Simulation summary

Task: estimate the DFT (r2SCAN) result for a neutral Al-on-Ca antisite (next to 12 Al, 1 Ca and 3 Y) in Ca3YAl8 in P3m1 (36-atom cell).
Answer: average outward breathing displacement of the defect's nearest neighbours -0.037 Å and largest atomic shift in the host crystal 0.123 Å

Task: estimate the DFT (r2SCAN) result for ordered EuMg₀.₅Zn₀.₅Al₃ in #21.
Answer: DOS within ~0.4 eV of EF 1.160 states/eV per atom, spin polarisation in the vicinity of the Fermi level 78.17 %, Voigt–Reuss–Hill shear modulus 41.59 GPa, E_VRH 100.7 GPa, highest phonon frequency at q = 0 for the cell used in the calculation 388.5 cm⁻¹ and highest spin magnetic moment among all atomic sites 6.897 μ_B

Task: estimate the DFT (PBEsol) result for MnCr₂Ta₃ in #65.
Answer: average volume per atom 14.2 Å³/atom

Q: What does r2SCAN0 give for LiNbO3-type TaLiO₃?
A: The calculated width of the largest electronic gap close to EF is 6.452 eV and the calculated E_LUMO − E_HOMO is 6.452 eV.
Experimentally, TaLiO3 (R3c) has a band gap of 4.64 eV (optical absorption edge).

Q: What does hybrid DFT (HSE06) give for the La₄Ba(101) surface in #139 (7.3 Å thin film) (remark: doubtful: it includes the strain energy of another functional's geometry)?
A: The specific surface energy is 0.66 J/m^2.

Task: estimate the TM result for the point defect Hg_Al in Al₂Ti in #139 (1 out of 18).
Answer: DOS within ~0.4 eV of EF 0.638 states/eV per atom

Task: estimate the r2SCAN+SOC result for Cu₂Pd₅Hf in #139 (remark: doubtful: it includes the strain energy of another functional's geometry).
Answer: heat of formation -0.52 eV atom⁻¹

Task: estimate the DFT (PBEsol) result for the point defect Ni_Cu in CuAuRh₂Sc₄ in #166 (1 out of 4).
Answer: ΔE_sub -0.38 eV